{"compound": "germanium (dopant: gallium, concentration: 10^20.35 atoms/cm³, growth temperature: 550 °C)", "method": "HSE (25% exact exchange in Si, 33% in Ge) defect energies in mass action", "remark": "an upper limit", "log10 of the compensating charge concentration in cm⁻³": 12}
{"compound": "chalcopyrite BeSiN2", "method": "DFT-r2SCAN", "mass density [g/cm³]": 3.25, "energy relative to the most stable decomposition products [meV/atom]": -141, "cohesive energy (E_coh) [eV per atom]": 5.91, "measured": "BeSiN2 (wurtzite, P63mc): density 3.12 g/cm³ (pycnometric)"}
{"compound": "Sb-doped MoTe2 (10^15.8 cm⁻³) grown at 800 °C with an anion share of 0", "method": "VASP (PBEsol)", "remark": "an upper limit", "log10 of the compensating charge concentration in cm⁻³": 12}
{"compound": "HoTe3", "space_group": "Cmcm", "method": "r²SCAN+rVV10", "mass density [g/cm³]": 7.63, "energy relative to the most stable decomposition products [meV/atom]": -19, "N(EF) [per eV per atom]": 0.20}
{"compound": "BaBe2Ge2(112) surface", "space_group": "I4/mmm", "method": "DFT-PBE", "E_surf [J/m2]": 0.54}
{"compound": "TlGeSbTe3", "space_group": "P3m1", "method": "r²SCAN+rVV10", "V/N [Å3/atom]": 31.0}
{"compound": "NaBO2", "space_group": "I-42d", "method": "DFT-r2SCAN", "V/N [Å3/atom]": 8.4, "measured": "NaBO2 (R-3c): volume 11.08 Å³/atom (diffraction)"}
{"compound": "B2AsP", "space_group": "R3m", "method": "r²SCAN+rVV10", "V/N [Å3/atom]": 12.6}
{"compound": "Cu at the Al site of OFF-type silica containing 3 Ge", "method": "Our DFT code (rVV10)", "host–guest binding energy for CO [kJ mol⁻¹]": 151, "host–guest binding energy for N2 [kJ mol⁻¹]": 73.5, "host–guest binding energy for CO2 [kJ mol⁻¹]": 45.5, "maximum diameter of a sphere that can diffuse through [angstrom]": 6.0}
{"compound": "Li2ZrF6", "space_group": "P-31m", "method": "DFT-r2SCAN", "STH binding energy [eV]": 2.09, "single-particle level of the hole polaron measured from the VBM [eV]": 4.70}
{"compound": "AcPtP", "space_group": "P63/mmc", "method": "DFT-r2SCAN", "heat of formation [eV per atom]": -1.49}
{"compound": "ThSbCl(001) surface", "space_group": "P4/nmm", "system": "another cut", "method": "r²SCAN+D4", "E_surf [J/m2]": 0.77}
{"compound": "PaPO", "space_group": "P4/nmm", "method": "DFT-r2SCAN", "total magnetic moment per atom [Bohr magnetons per atom]": 0.00}
{"compound": "cubic Laves phase PuNi2", "method": "DFT-r2SCAN", "V/N [Å3/atom]": 14.9, "measured": "volume 15.29 Å³/atom (diffraction)"}
{"compound": "SbIO6", "space_group": "P312", "method": "r²SCAN+rVV10", "mass density [g/cm³]": 5.01, "energy relative to the most stable decomposition products [meV/atom]": 109, "cohesive energy (E_coh) [eV per atom]": 3.35}
{"compound": "YAcS2", "space_group": "R-3m", "method": "DFT-r2SCAN", "heat of formation [eV per atom]": -2.26}
{"compound": "Zr3Cu4Ge4(121) surface", "space_group": "Immm", "method": "DFT-r2SCAN", "work function [eV]": 4.31}
{"compound": "Li2Sr3Rh7(01-12) surface", "space_group": "R-3m", "method": "DFT-r2SCAN", "work function [eV]": 3.23}
{"compound": "Na2O", "space_group": "Fm-3m", "method": "derived from our DFT code (HSE06), and from the study of self-trapping (r²SCAN, with the carrier's self-interaction removed)", "theoretical band gap Eg less the depth of the STH state [eV]": 2.29}
{"compound": "Ru: the Ru(0001) surface with 1 C and 1 O added, structure 8f48d9", "method": "Our DFT code (PBEsol)", "E − E_start [eV]": -1.11}
{"compound": "TbMgNi4", "space_group": "F-43m", "method": "DFT-r2SCAN", "remark": "4f moments left out", "largest site-resolved magnetic moment [μ_B]": 0.20, "magnetisation μ0M [T]": 0.09, "unsigned degree of spin polarisation at EF [%]": 40, "magnetic energy difference ΔE = E_other − EFM (lowest-energy other order) [meV per magnetic atom]": 5}
{"compound": "YbCu2", "space_group": "P63/mmc", "method": "DFT-r2SCAN", "mass density [g/cm³]": 10.22, "energy relative to the most stable decomposition products [meV/atom]": 8, "cohesive energy (E_coh) [eV per atom]": 3.48, "N(EF) [per eV per atom]": 0.63}
{"compound": "Y3ScO6", "space_group": "R-3", "method": "DD-r²SCANH with spin-orbit coupling", "theoretical bandgap energy [eV]": 7.33}
{"compound": "CsTa3Se6", "space_group": "P-31m", "method": "DFT-PBE", "theoretical bandgap energy [eV]": 0.00}
{"compound": "BaSn2", "space_group": "P-3m1", "system": "(11-20) surface", "method": "DFT-PBE", "work function [eV]": 3.56}
{"compound": "Ba2Pt2Cd(011) surface", "space_group": "Immm", "method": "DFT-PBE", "E_surf [J/m2]": 0.40}
{"compound": "NV⁻ in 3C-SiC with cap Sn+Sn+Sn at (−2, −2, +2)% strain", "method": "ΔSCF r²SCAN with transition dipole from the orbitals", "radiative decay time [ns]": 50.1}
{"compound": "NiRhBi2", "space_group": "P-3m1", "method": "DFT-r2SCAN", "heat of formation [eV per atom]": -0.08}
{"compound": "Ni2ZrAl", "space_group": "P63/mmc", "system": "no spin", "method": "DFT-r2SCAN", "heat of formation [eV per atom]": -0.61}
{"compound": "SiGe alloy (Ge content: 30%, B concentration: 10^19.25/cm³, growth: 900 °C in 10^0 bar hydrogen, post-growth anneal: 625 °C)", "method": "VASP (PBEsol with hybrid band edges)", "remark": "an upper limit", "log10 of the compensating charge concentration in cm⁻³": 12}
{"compound": "InP: InP with 2 C and 2 O added, and 1 In and 1 P removed, in charge state −2, structure a5995a", "method": "Our DFT code (PBEsol)", "E − E_start [eV]": 1.68}
{"compound": "defect of charge −1 in silicon comprising 2 added B, 1 added N and 2 missing Si (geometry 819060)", "method": "DFT-r2SCAN", "E − E_start [eV]": -0.54}